Simulation summary

compound  symmetry  theory  remark  ΔEf [eV per atom]  measured
C4H10Br2AuN10  P-1  BEEF-vdW  doubtful: it includes the strain energy of another functional's geometry  0.03  -
FeCuSn  Cmcm, orthorhombic  DFT-PBEsol  -  0.14  -
B3N  Cmmm, orthorhombic  optPBE-vdW  -  0.46  -
In2BN2Sb  P3m1  DFT-HSE06  doubtful: it includes the strain energy of another functional's geometry  0.30  -
Co3Pt5  P4/mmm  DFT-PBEsol  -  -0.09  -
VNb2Si2C5  P3m1, trigonal  WC  doubtful: it includes the strain energy of another functional's geometry  0.09  -
Sn3Ge  I-42d, tetragonal  rMS-RPBEl  -  0.07  -
NbVO4  Pmc21, orthorhombic  DFT-HSE06  -  -2.71  -
Ti2MoC2  P-6m2, hexagonal  DFT-PBEsol  -  -0.54  -
Nb6Mo5Ti  Immm, orthorhombic  DFT-PBEsol  -  -0.10  -
Cs2TiI3Cl3  Fmm2  SevenNet-l3i5+D3(BJ) (machine-learned potential)  -  -1.70  -
Mg2FeH6  Fm-3m, cubic  SCAN  -  -0.37  formation enthalpy -232 kJ/mol (from the van 't Hoff equation)
MoCu3S4  Imm2  DFT-HSE06  doubtful: it includes the strain energy of another functional's geometry  -0.36  -
Ir4Pt6Ni2CuAu3  P1, triclinic  DFT-PBEsol  -  0.08  -
La2AuCu  Pmc21, orthorhombic  DFT-r2SCAN  -  -0.53  -
CuFePb  P4/nmm  DFT-PBEsol  -  0.27  -